| compound | symmetry | functional | result | measured |
|---|---|---|---|---|
| TiNi | P4/nmm | PBE | volume 14 A^3/atom | TiNi (P21/m): volume 13.73 Å³/atom (diffraction) |
| Cd4S3Se | P-43m | PBEsol | lowest q = 0 optical phonon frequency ν_opt (minus sign if imaginary) 48.85 1/cm; κl,avg (300 K) 9.211 W/m·K; direction-averaged lattice contribution to the thermal conductivity at room temperature with every element isotopically pure 9.468 W/m·K | - |